DFT results

tetragonal AuO (I4₁/a, no. 88) | PET-OMAD-S (machine-learned potential) | mean atomic volume: 14 A^3/atom
tetragonal Mg₂LiGaS₄ (I4̄2m, no. 121) | r2SCAN meta-GGA | mean atomic volume: 21 A^3/atom
tetragonal NiAu₄ (I4/m, no. 87) | EAM (force field) | mean atomic volume: 16 A^3/atom
orthorhombic HgZn₃S₂Se₂ (Cmm2, no. 35) | DFT (PBEsol) | mean atomic volume: 22 A^3/atom
Ba4Zn2BiAsSb2 (Pm) | HSE06 hybrid DFT | mean atomic volume: 35 A^3/atom
tetragonal Ti₃Pd₅ (P4/mmm, no. 123), (110) biaxial strain, ε = +0.8% | DFT (PBEsol) | mean atomic volume: 15 A^3/atom
orthorhombic Ga₃PAs₂ (Imm2, no. 44) | rMS-RPBEl | mean atomic volume: 22 A^3/atom
tetragonal Hf₃Mo₂Pd (P4/mmm, no. 123) | PET-MAD-S 1.6 (machine-learned potential) | mean atomic volume: 18 A^3/atom
orthorhombic Hf₃ZrC₄ (Pmmm, no. 47) | DFT (PBEsol) | mean atomic volume: 12 A^3/atom
tetragonal ScSb₂O₄Cl (P4/mmm, no. 123) | PET-OMat-S+D3(BJ) (machine-learned potential) | mean atomic volume: 15 A^3/atom
hexagonal Mn₃Ge | MACE-MPA-0 (machine-learned potential) | mean atomic volume: 12 A^3/atom
tetragonal Rh₃NiAl₄ (P4/mmm, no. 123) | DFT (PBEsol) | mean atomic volume: 13 A^3/atom
CoSn2 (I4/mcm), +2.4% uniaxial strain along [100] | DFT (PBEsol) | mean atomic volume: 18 A^3/atom [experimental value: unstrained CoSn2 (I4/mcm): volume 18.42 Å³/atom (diffraction)]
A15 iron (Pm3̄n, no. 223), (001) biaxial strain, ε = +1.2% | DFT (PBEsol) | mean atomic volume: 11 A^3/atom [experimental value: unstrained Fe (Im-3m): volume 11.77 Å³/atom (300 K, diffraction)]
rhombohedral Ga₇P₂As₃Sb₂ (R3m, no. 160) | DFT (PBEsol) | mean atomic volume: 24 A^3/atom
rhombohedral CuGaW₂O₆ (R3, no. 146), (0001) biaxial strain, ε = +0.8% | r2SCAN meta-GGA | mean atomic volume: 11 A^3/atom
cubic CsRbNaAlH₆ (F4̄3m, no. 216) | PET-MAD-S 1.6 (machine-learned potential) | mean atomic volume: 15 A^3/atom
orthorhombic InCu (Pmma, no. 51) | SevenNet-l3i5 (machine-learned potential) | mean atomic volume: 18 A^3/atom
CsCl-type ruthenium monosilicide | DFT-LDA | mean atomic volume: 12 A^3/atom
orthorhombic VIrRhZn (Imm2, no. 44) | DFT (PBEsol) | mean atomic volume: 13 A^3/atom
CuAlTe2 (Pm), at 1.5 GPa | rVV10 | mean atomic volume: 26 A^3/atom
Mg3GeSe4 (I-42m) | r2SCAN+D3(BJ) | mean atomic volume: 27 A^3/atom
hexagonal scandium oxysulfide (P6₃/mmc, no. 194) | r2SCAN meta-GGA | mean atomic volume: 14 A^3/atom [experimental value: volume 13.43 Å³/atom (diffraction)]
rhombohedral V₂CAl (R3̄m, no. 166) | HSE06 hybrid DFT | mean atomic volume: 12 A^3/atom
orthorhombic ZrRhNiCu (Pmmm, no. 47), +4.5% [001] uniaxial strain | r2SCAN meta-GGA | mean atomic volume: 14 A^3/atom
ZnGePSb (Cm) | DFT (PBEsol) | mean atomic volume: 24 A^3/atom
NiAs-type barium oxide | AM05 | mean atomic volume: 20 A^3/atom
HP-bismuth oxide (P31c, no. 159), (101̄0) biaxial strain, ε = -0.8% | CHGNet 0.3.0 (machine-learned potential) | mean atomic volume: 17 A^3/atom [experimental value: unstrained Bi2O3 (P-421c): volume 16.88 Å³/atom (diffraction)]
Rb2GeClBr3 (Immm) | AM05 | mean atomic volume: 35 A^3/atom
hexagonal Ti₆SeO₅ (P6̄2m, no. 189), (101̄0) biaxial strain, ε = +2% | CHGNet 0.3.0 (machine-learned potential) | mean atomic volume: 11 A^3/atom
Ti2Ge (P4/nmm) | MACE-MPA-0 (machine-learned potential) | mean atomic volume: 16 A^3/atom
hexagonal Ta₃AsP₂ (P6̄m2, no. 187) | r2SCAN+SOC | mean atomic volume: 16 A^3/atom